Computed values

DFT-HSE06 gives Ca2HgO3 (space group R-3m, No. 166) (remark: doubtful: two programs disagree under PBEsol) a calculated band gap of 3.56 eV.

PBEsol+SOC gives defect chalcopyrite manganese selenogallate (-3.6% (001) biaxial strain) a calculated band gap of 0.71 eV. Experimentally, unstrained MnGa2Se4 (I-4) has a band gap of 2.5 eV (single crystal, 298 K, optical absorption edge).